First-principles data

monoclinic GaAlO<sub>3</sub> (C2/m) by HSE06@PBE -> calculated smallest direct gap 5.121 eV [observed: GaAlO3 (alloy, R-3c): band gap = 6.45 eV (film, XPS energy-loss onset)]
zinc blende ZnS (F-43m) by PBE0@PBE -> calculated smallest direct gap 4.069 eV [observed: band gap = 3.66 eV (zincblende, 300 K)]